At the rev-vdW-DF2 level, rhombohedral NbSiCSn (R3m) shows a cell volume per atom of 17 Å3/atom.

According to WC, hexagonal BaS (P63/mmc) (under uniaxial strain of +0.8% in the [1-100] direction) has a calculated band gap of 2.3 eV. When unstrained BaS (rock salt, Fm-3m) is measured, the band gap is 3.8 eV (indirect).

At the GGA-PBEsol level, tetragonal GaAlP2 (P-4m2) (+3% strain along [100], no Poisson relaxation) shows an avg. NN distance rNN of 2.374 angstrom, a shortest P–X distance (X in the first shell) of 2.374 angstrom and a longest P bond length in the first coordination shell of 2.397 angstrom.

According to CHGNet 0.3.0 (machine-learned potential), monoclinic SiGe3O8 (C2) (under uniaxial strain of +2% in the [100] direction) has an elastic strain energy of 0.680 meV per atom and a uniaxial normal stress (compression negative) of 0.743 GPa.

According to GGA-PBE, BAl3AsSb3 (R3m) (remark: doubtful) has a DOS near EF (about ±0.2 eV) of 0.025 states/eV per atom.

According to GGA-PBEsol, hexagonal CdTe (P63/mmc) has a cell volume per atom of 27 Å3/atom. In experiments on CdTe (F-43m), the volume is 34.01 Å³/atom (diffraction).

According to GGA-PBE, monoclinic HfZr2O6 (C2) has a lattice parameter a of 10.75 angstrom, a b-axis lattice constant of 6.209 angstrom, a unit-cell parameter c of 6.820 angstrom, a crystallographic density Dx of 3.333 g/cm³, an avg. NN distance rNN of 1.960 angstrom and a conventional-cell β of 90.03 deg.

According to PET-OMAD-S+D3(BJ) (machine-learned potential), orthorhombic ZrTiN2Cl2 (Pmm2) has a cell volume per atom of 17 Å3/atom.

At the r²SCAN level, orthorhombic LaAu (Cmcm) (external pressure of 2 GPa) (remark: without LO-TO splitting) shows a highest-frequency Γ mode without LO–TO splitting of 127 cm^-1.

At the vdW-DF level, monoclinic La2Ag2ZnSn (Pc) shows a DOS near EF (about ±0.4 eV) of 0.717 states/eV per atom.

According to PET-OMat-S (machine-learned potential), monoclinic TiHf2NbO8 (C2/m) has a lowest zone-center optical phonon frequency (negative if imaginary) of 37.00 cm^-1.

At the GGA-PBEsol level, orthorhombic CoAgCu2 (Pmm2) (under uniaxial strain of -1.6% in the [001] direction) (remark: doubtful) shows a uniaxial normal stress (compression negative) of -2.469 GPa.

According to LDA, trigonal Cu2GaAlO4 (P-3m1) has an electron effective mass of 0.55 m_0.

At the rev-vdW-DF2 level, orthorhombic CuInClBr (Amm2) shows a cell volume per atom of 25 Å3/atom.

At the LDA level, trigonal BiSbCl3I3 (P3) shows a calculated band gap of 2.1 eV.

At the r²SCAN level, tetragonal CoNi3CuAl5 (P4mm) shows a magnetic moment of 0.1 Bohr magnetons per atom.

At the LDA level, PbSi5 (P3m1) shows a formation energy of 0.3 eV per atom.

According to mBJ, monoclinic LaYO3 (C2/m) (biaxially strained by -1% in the (001) plane) has a calculated band gap of 4.8 eV.

At the rev-vdW-DF2 level, W2SeTe3 (P-3m1) shows a harmonic mean of the directional hole effective masses of 0.672 m_0 and a total energy with respect to the P3m1 configuration with 7% unlike-atom pairs of 1.015 meV per atom.

According to GGA-PBE, Sn2CN4 (Aea2) has a harmonic mean of the directional hole effective masses of 2.791 m_0.

According to GGA-PBE, orthorhombic LaGaO3 (Imma) has a lattice parameter a of 5.543 angstrom, a b-axis lattice constant of 7.863 angstrom, a unit-cell parameter c of 5.598 angstrom, a crystallographic density Dx of 6.986 g/cm³, an avg. NN distance rNN of 2.082 angstrom and a shortest La–X distance (X in the first shell) of 2.385 angstrom. As measured, LaGaO3 (perovskite, Pnma) has a density of 7.208 g/cm³ (from unit-cell volume).

At the PBE+D3(BJ) level, orthorhombic B2NP (Cmm2) shows a calculated band gap of 0.6 eV.

At the GGA-PBE level, trigonal Ni4SeTe3 (P-3m1) (P-3m1-ordered, unlike-pair fraction 50%) (remark: doubtful: the average over energy may be far from the value at the Fermi level itself, and can even change the other way) shows a DOS near EF (about ±0.4 eV) of 0.676 states/eV per atom.

According to GGA-PBE, rhombohedral Cd2SnGeO6 (R3) (external pressure of 16 GPa) has a lattice parameter a of 5.362 angstrom, a unit-cell parameter c of 13.03 angstrom, a crystallographic density Dx of 7.865 g/cm³, an avg. NN distance rNN of 1.958 angstrom, a shortest Sn–X distance (X in the first shell) of 2.036 angstrom and a longest Sn bond length in the first coordination shell of 2.037 angstrom.